{"formula": "TaTiO4", "sg": "Cmmm", "xc": "r2SCAN meta-GGA", "largest local moment [Bohr magnetons]": 0.48, "net magnetization [T]": 0.15, "magnitude of the spin polarisation of the Fermi-level density of states [%]": 73, "FM stabilisation energy against the most favourable competing order [meV per magnetic atom]": 22}
{"formula": "CrCsBrCl2", "sg": "Cc", "xc": "r²SCAN+rVV10", "largest local moment [Bohr magnetons]": 3.45, "net magnetization [T]": 0.00, "FM stabilisation energy against the most favourable competing order [meV per magnetic atom]": -23}
{"formula": "Pt3IrGd2", "sg": "R-3m", "xc": "r2SCAN meta-GGA", "largest local moment [Bohr magnetons]": 7.12, "net magnetization [T]": 1.51, "magnitude of the spin polarisation of the Fermi-level density of states [%]": 10, "FM stabilisation energy against the most favourable competing order [meV per magnetic atom]": 6}
{"formula": "CrLiS2", "sg": "R3m", "xc": "r²SCAN+rVV10", "largest local moment [Bohr magnetons]": 2.75, "net magnetization [T]": 0.00, "FM stabilisation energy against the most favourable competing order [meV per magnetic atom]": -1, "experiment": "CrLiS2 (P-3m1): ordered moment 2.26 μB (for Cr, powder neutron diffraction)"}
{"formula": "FeGe2AsO8", "sg": "Cmmm", "xc": "r²SCAN+U", "largest local moment [Bohr magnetons]": 4.01, "net magnetization [T]": 0.00, "FM stabilisation energy against the most favourable competing order [meV per magnetic atom]": -20}
{"formula": "FeCuLaSrO5", "sg": "Pmmm", "xc": "r2SCAN meta-GGA", "largest local moment [Bohr magnetons]": 3.53, "net magnetization [T]": 0.00, "FM stabilisation energy against the most favourable competing order [meV per magnetic atom]": -131}
{"formula": "NpBi", "sg": "P4/mmm", "xc": "DFT (PBE)", "largest local moment [Bohr magnetons]": 4.21, "net magnetization [T]": 0.98, "magnitude of the spin polarisation of the Fermi-level density of states [%]": 88, "FM stabilisation energy against the most favourable competing order [meV per magnetic atom]": 15.4, "experiment": "NpBi (Fm-3m): ordered moment 2.48 μB (for Np, neutron diffraction)"}
{"formula": "Mn2NaBr6", "sg": "C2", "xc": "r2SCAN meta-GGA", "largest local moment [Bohr magnetons]": 4.28, "net magnetization [T]": 0.44, "magnitude of the spin polarisation of the Fermi-level density of states [%]": 100, "FM stabilisation energy against the most favourable competing order [meV per magnetic atom]": 24}
{"formula": "KCrF3", "sg": "P3121", "xc": "r²SCAN+U", "largest local moment [Bohr magnetons]": 3.11, "net magnetization [T]": 0.64, "experiment": "KCrF3 (monoclinic perovskite (I112/m), C2/m): ordered moment 3.34 μB (for Cr, 10 K, neutron powder diffraction)"}
{"formula": "Fe2OCl4", "sg": "C2/m", "xc": "r²SCAN+rVV10", "largest local moment [Bohr magnetons]": 3.44, "net magnetization [T]": 0.00, "FM stabilisation energy against the most favourable competing order [meV per magnetic atom]": -258}
{"formula": "VCaO3", "sg": "C2/c", "xc": "r²SCAN+U", "largest local moment [Bohr magnetons]": 0.75, "net magnetization [T]": 0.00, "FM stabilisation energy against the most favourable competing order [meV per magnetic atom]": -14}
{"formula": "TiMn2O5", "sg": "Cmcm", "xc": "r²SCAN+U", "largest local moment [Bohr magnetons]": 3.34, "net magnetization [T]": 0.00, "FM stabilisation energy against the most favourable competing order [meV per magnetic atom]": -7}
{"formula": "RuKO3", "sg": "R-3", "xc": "r²SCANh", "largest local moment [Bohr magnetons]": 1.51, "net magnetization [T]": 0.00}
{"formula": "CoNi2Li3O6", "sg": "C2/m", "xc": "r²SCAN+U", "remark": "the magnetic order is undecided", "largest local moment [Bohr magnetons]": 1.43, "net magnetization [T]": 0.00, "magnitude of the spin polarisation of the Fermi-level density of states [%]": 0.0, "FM stabilisation energy against the most favourable competing order [meV per magnetic atom]": -19}
{"formula": "Fe3Ge2Sb", "sg": "P6/mmm", "xc": "DFT (PBE)", "largest local moment [Bohr magnetons]": 1.64, "net magnetization [T]": 0.00, "magnitude of the spin polarisation of the Fermi-level density of states [%]": 0.0, "FM stabilisation energy against the most favourable competing order [meV per magnetic atom]": -22}
{"formula": "Fe2CuO4", "sg": "C2/c", "xc": "r2SCAN meta-GGA", "largest local moment [Bohr magnetons]": 3.77, "net magnetization [T]": 0.16, "FM stabilisation energy against the most favourable competing order [meV per magnetic atom]": -214, "experiment": "Fe2CuO4 (I41/amd): saturation magnetisation 0.17 T (298 K, slow-cooled)"}